Simulation summary

Compound; Space group; Case; Functional; Remark; Calculated band gap [eV]; measured
Tl2MgNiAl10F36; P-1; -; HSE06; -; 6.78; -
Os2TaAl; Fm-3m; -; HSE06; -; 0.20; -
InTaO2F4; P21/c; -; HSE06; -; 2.58; -
KNaGa2Bi2Sb6; Pmn21; -; HSE06; -; 0.63; -
LaZnSnH; P3m1; -; HSE06; -; 0.53; -
ordered MgTe0.8Se0.2; P3m1; -; HSE06; -; 2.71; -
LiGa2Al4SnAs7; R3m; -; HSE06; -; 1.58; -
Si6As8Se3; P31m; start: r²SCAN; GW (G0W0@r²SCAN); -; 1.41; -
BaLaGaO4; P212121; -; HSE06; -; 5.66; -
Co4Si3O12; I-42d; -; HSE06; -; 3.87; -
BaRuGe3; I4mm; -; r²SCAN; -; 0.00; -
Cs2Cd2Te3; C2/c; -; HSE06; -; 2.09; -
LaAl2N3; Cmc21; -; HSE06; -; 2.77; -
Dy2Sn2O7; Fd-3m; -; HSE06; 4f levels left out; 4.54; -
Cs2BaPbV2O8; P21; -; HSE06; -; 5.19; -
Ba4SnP4; P-43n; -; HSE06; -; 1.70; -
LiAl2PS2; Cmc21; -; DD-RSH-CAM; -; 4.05; -
AuIn4Te2; P-3m1; -; r²SCAN+rVV10; -; 0.00; -
K4AuI3; Cmmm; -; G0W0 with spin-orbit coupling; -; 5.41; -
Sn2P2Se6; R-3; -; HSE06; -; 1.68; Sn2P2Se6 (Pc): band gap 2.0 eV (77 K)
CdSc2O4; Fd-3m; -; DD-r²SCANH with spin-orbit coupling; -; 5.48; -
ZnSiF6; R-3; -; DD-r²SCANH with spin-orbit coupling; -; 12.77; -
CaTiO2; P-6m2; -; r²SCAN+U; -; 0.74; -
Sn4SbPTe4; C2/m; -; HSE06; -; 0.00; -